Within PET-MAD-S 1.6 (machine-learned potential), tetragonal PbZnS2 in #140 is found to have an average volume per atom of 21.0 Å3/atom.
tetragonal NaGa4 in #139 was studied in PBEsol, where its average volume per atom equals 19.9 Å3/atom. Experiment gives NaGa4 (I4/mmm) a volume of 19.96 Å³/atom (diffraction).
monoclinic ZnN4H8Br2 in #12 was studied in PBEsol, where its average volume per atom equals 10.0 Å3/atom.
Within LDA, trigonal Co5Al2Cu in #156 is found to have an average volume per atom of 10.9 Å3/atom.
Within PBE+SOC, orthorhombic TaW in #65 is found to have an average volume per atom of 17.0 Å3/atom.
Within PET-MAD-S 1.6 (machine-learned potential), LaYO3 in P3m1 (at 7.5 GPa) is found to have an average volume per atom of 14.1 Å3/atom.
Within r²SCAN, cubic TaMo3C4 in #221 is found to have an average volume per atom of 10.6 Å3/atom.
monoclinic ordered In0.75Al0.25N in #8 was studied in TPSS, where its average volume per atom equals 14.5 Å3/atom.